Compound & Space group & Functional & Remark & Result & measured \\
\hline
4H-SiC & P63mc & HSE06 hybrid DFT & - & computed least direct gap 4.38 eV; density 3.24 g/cm³; energy above competing phases -276 meV/atom & density = 3.2 g/cm³ (4H); SiC (cubic, F-43m): smallest direct gap = 6.0 eV (300 K) \\
chalcopyrite AgGaSe$_{2}$ & - & HSE06 hybrid DFT & - & computed least direct gap 1.40 eV & band gap = 1.83 eV (direct) \\
Ba2LaBiO6 & C2/m & HSE06 hybrid DFT & - & computed least direct gap 3.79 eV & optical gap = 1.77 eV (monoclinic double perovskite, powder, diffuse reflectance) \\
AgGaTe$_{2}$ & P$\bar{4}$m2, no. 115 & HSE06 hybrid DFT & - & computed least direct gap 0.55 eV; computed band gap with spin-orbit coupling 0.31 eV & AgGaTe2 (chalcopyrite, I-42d): band gap = 1.32 eV (298 K, direct), band gap = 1.32 eV (300 K) \\
zircon-type ScAsO$_{4}$ & - & HSE06 hybrid DFT & - & computed least direct gap 6.02 eV; computed band gap with spin-orbit coupling 6.02 eV & - \\
Mg3BN3 & P63/mmc & r2SCAN meta-GGA & - & computed least direct gap 1.83 eV & - \\
GdLuO$_{3}$ & Pnma, no. 62 & HSE06 hybrid DFT & - & computed least direct gap 6.08 eV; computed band gap with spin-orbit coupling 5.73 eV & - \\
CaBiO$_{3}$ & P2$_{1}$/c, no. 14 & HSE06 hybrid DFT & - & computed least direct gap 2.47 eV; density 6.90 g/cm³ & - \\
RhSbSe & P213 & HSE06 hybrid DFT & - & computed least direct gap 1.53 eV & - \\
TlSe-type TlInS$_{2}$ & - & HSE06 hybrid DFT & - & computed least direct gap 1.49 eV & TlInS2 (monoclinic layered, C2/c): smallest direct gap = 2.28 eV (300 K, optical measurements) \\
MgPSe$_{2}$S & C2/m, no. 12 & HSE06 hybrid DFT & - & computed least direct gap 3.15 eV & - \\
ordered Ga$_{0.25}$Al$_{0.75}$N & Pm, no. 6 & HSE06 hybrid DFT & - & computed least direct gap 4.95 eV; density 4.04 g/cm³; energy above competing phases 4 meV/atom & Ga0.25Al0.75N (alloy, wurtzite, P63mc): band gap = 5.25 eV (film, 300 K, deep-UV photoluminescence) \\
AgCu2PS4 & Pmn21 & HSE06 hybrid DFT & - & computed least direct gap 2.66 eV; computed band gap with spin-orbit coupling 2.48 eV; density 4.33 g/cm³; energy above competing phases -3 meV/atom & - \\
AcN & P6$_{3}$mc, no. 186 & HSE06 hybrid DFT & - & computed least direct gap 1.56 eV; computed band gap with spin-orbit coupling 0.84 eV & - \\
Cd$_{2}$Sn$_{2}$Sb$_{3}$As & C2, no. 5 & HSE06 hybrid DFT & - & computed least direct gap 0.16 eV; computed band gap with spin-orbit coupling 0.00 eV & - \\
Bi$_{6}$IrO$_{12}$ & R$\bar{3}$, no. 148 & HSE06 hybrid DFT & - & computed least direct gap 1.57 eV & - \\
AlTaO$_{4}$ & C2/m, no. 12 & HSEsol & - & computed least direct gap 6.14 eV; computed band gap with spin-orbit coupling 5.78 eV; density 6.53 g/cm³; energy above competing phases 6 meV/atom & AlTaO4 (alumotantite, Pbcn): density = 7.47 g/cm³ \\
La$_{16}$MnO$_{16}$Se$_{3}$S$_{8}$ & Fmm2, no. 42 & HSE06 hybrid DFT & - & computed least direct gap 2.44 eV & - \\
RbBiZnTe$_{3}$ & Cmcm, no. 63 & HSE06 hybrid DFT & - & computed least direct gap 1.17 eV; computed band gap with spin-orbit coupling 0.47 eV & - \\
BaSrLaBiO6 & P-1 & HSE06 hybrid DFT & - & computed least direct gap 3.79 eV; computed band gap with spin-orbit coupling 3.49 eV & - \\
γ-CuI & F$\bar{4}$3m, no. 216 & HSE06 hybrid DFT & - & computed least direct gap 2.72 eV; computed band gap with spin-orbit coupling 2.49 eV & band gap = 2.95 eV (sphalerite, 298 K, direct), band gap = 3.1 eV (zincblende) \\
delafossite CuGaO$_{2}$ & R$\bar{3}$m, no. 166 & HSE06 hybrid DFT & - & computed least direct gap 3.82 eV; computed band gap with spin-orbit coupling 2.45 eV & band gap = 2.55 eV (powder, optical absorption); CuGaO2 (Pna21): band gap = 1.47 eV (powder, diffuse reflectance absorption edge) \\
CaCo2O4 & Pnma & HSE06 hybrid DFT & - & computed least direct gap 3.56 eV & - \\
Na2UTiO6 & P21/c & HSEsol & - & computed least direct gap 3.99 eV; density 5.99 g/cm³; energy above competing phases 45 meV/atom & - \\
olivine Er$_{2}$ZnS$_{4}$ & - & HSE06 hybrid DFT & 4f levels left out & computed least direct gap 3.32 eV; computed band gap with spin-orbit coupling 3.28 eV & - \\
Na2HoMoO4(AsO4) & Ibca & HSE06 hybrid DFT & 4f levels left out & computed least direct gap 5.79 eV; computed band gap with spin-orbit coupling 5.78 eV & - \\
4H-ZnS & P63mc & HSE06 hybrid DFT & - & computed least direct gap 3.46 eV & band gap = 3.85 eV (4H) \\
CdGa$_{4}$Sb$_{4}$Se & Imm2, no. 44 & HSE06+D3 & - & computed least direct gap 1.00 eV; computed band gap with spin-orbit coupling 0.83 eV; density 5.75 g/cm³; energy above competing phases 27 meV/atom & - \\
Lu2Sn2O7 & Fd-3m & HSE06 hybrid DFT & - & computed least direct gap 4.40 eV; computed band gap with spin-orbit coupling 4.38 eV & - \\
AgTeO$_{3}$ & P2$_{1}$/m, no. 11 & HSE06 hybrid DFT & - & computed least direct gap 2.89 eV; computed band gap with spin-orbit coupling 2.68 eV & - \\
LiLuS$_{2}$ & R$\bar{3}$m, no. 166 & HSE06 hybrid DFT & - & computed least direct gap 4.21 eV & - \\
SnS3 & P21/m & HSE06 hybrid DFT & - & computed least direct gap 0.90 eV; computed band gap with spin-orbit coupling 0.83 eV & - \\